Calculated properties

According to MACE-MPA-0 (machine-learned potential), ScTiPtGa in P4mm has an isotropic shear modulus μ (Hill approximation) of 40.35 GPa, a Young's modulus E in the Hill approximation of 107.8 GPa, a C11 of 141.0 GPa, a C12 of 70.10 GPa, a C13 of 107.8 GPa and a C33 of 165.8 GPa. According to HSE06, Sr2Au3Ga in Pmm2 (remark: without LO-TO splitting) has a highest Γ-point phonon frequency of 186 cm-1. At the r²SCAN level, YGaAl3N5 in Imm2 (under biaxial strain of +1.5% in the (100) plane) shows a volume of 12.2 A^3/atom. According to r2SCAN+SOC, HfTiAl2 in P4/mmm (+3% shear strain between [001] and [110]) has a mean density of states in a window of roughly ±0.2 eV centred on E_F of 0.725 states/eV per atom, an average Fermi velocity of 4.458 10⁵ m/s, a ΔE vs. the undeformed cell of 5.702 meV per atom and a shear stress of 3.496 GPa. At the LAK level, HgZn3SeTeS2 in Pmm2 (remark: doubtful: it includes the strain energy of another functional's geometry) shows a mixing enthalpy with respect to Pmm2 HgZn3SeTe3 and Pmm2 HgZn3SeS3 of 22.32 meV per atom. At the PET-OMat-S+D3(BJ) (machine-learned potential) level, HgP2 in Pna2_1 shows a min. optical phonon freq. at Γ (imag. as negative) of 39.11 cm-1, a lattice thermal conductivity (κ_xx + κ_yy + κ_zz)/3 at room temperature of 1.266 W/m-K and a lattice thermal conductivity (κ_xx + κ_yy + κ_zz)/3 at room temperature with one isotope per element of 1.269 W/m-K. According to rVV10, N3Cl (chlorine azide) in Cmc2_1 (under 2 GPa) (remark: without LO-TO splitting) has a highest Γ-point phonon frequency of 2080 cm-1. According to rVV10, VSeBr in P2_1/m has a volume of 23.5 A^3/atom. At the r²SCAN level, La2CrMoO8 in C2 (remark: doubtful) shows a min. optical phonon freq. at Γ (imag. as negative) of 79.39 cm-1. According to r²SCAN, Ti4TaCo3 in P4/mmm (uniaxial strain ∥ [110]: +0.8%) has a min. optical phonon freq. at Γ (imag. as negative) of 68.25 cm-1. At the r²SCAN level, AlLa2 in P4/mmm shows a ρλ along the c-axis of 23.79 10⁻¹⁶ Ω m². According to r2SCAN+rVV10, AuSn2 in R-3m has a volume of 24.6 A^3/atom. In the lab, AuSn2 (Pbca) shows a volume of 23.88 Å³/atom (diffraction). At the HSE06 level, Na2Cu2ZrO4 in C2/m shows a calculated lowest direct band-gap energy E_dir of 3.731 eV. According to r2SCAN+D4, MgHg2Te3 in Cmc2_1 has a min. optical phonon freq. at Γ (imag. as negative) of 18.49 cm-1. At the HISS level, YGe3 in Cmcm (+2.4% biaxial strain in the (010) plane) shows a mean density of states in a window of roughly ±0.2 eV centred on E_F of 0.272 states/eV per atom, a ΔE vs. the undeformed cell of 12.73 meV per atom and an average in-plane stress (tensile positive) of 3.917 GPa. According to PBEsol, SrPb3Te4 in Cmmm (remark: doubtful) has a ⟨ε_∞⟩ of 17.97 and a long-wavelength index of refraction (isotropic average) of 4.239. According to r²SCAN, Mg2Sc6O in Fm-3m (remark: without LO-TO splitting) has a highest Γ-point phonon frequency of 358 cm-1. At the MACE-MPA-0 (machine-learned potential) level, ordered Ge0.9Si0.1 in I-4 shows a formation enthalpy of 0.00 eV atom⁻¹. At the HISS level, MgIn5O8 in F-43m shows a calculated energy band gap of 0.00 eV. At the PBEsol level, ordered CdS0.2Se0.8 in R3m shows a volume of 27.4 A^3/atom. At the SevenNet-0 (machine-learned potential) level, TiAgZn in P-6m2 shows a min. optical phonon freq. at Γ (imag. as negative) of 37.84 cm-1. At the r2SCAN+SOC level, MgHf4InN2 in P-6m2 (using the MgTi4InN2 cell parameters) shows a mean density of states in a window of roughly ±0.2 eV centred on E_F of 0.357 states/eV per atom. According to r²SCAN, Rb3AuI2 in Immm has a formation enthalpy of -1.31 eV atom⁻¹. At the r²SCAN level, BaAuIn3 in I4mm (under biaxial strain of +1% in the (110) plane) shows a lattice constant a of 4.815 Å, a unit-cell parameter c of 12.17 Å, a theoretical density of 7.995 g/cc, a mean nearest-neighbour distance of 2.964 Å, a shortest Ba–neighbor distance in the first coordination shell of 3.621 Å and a maximum distance from Ba to its first-shell neighbors of 3.959 Å.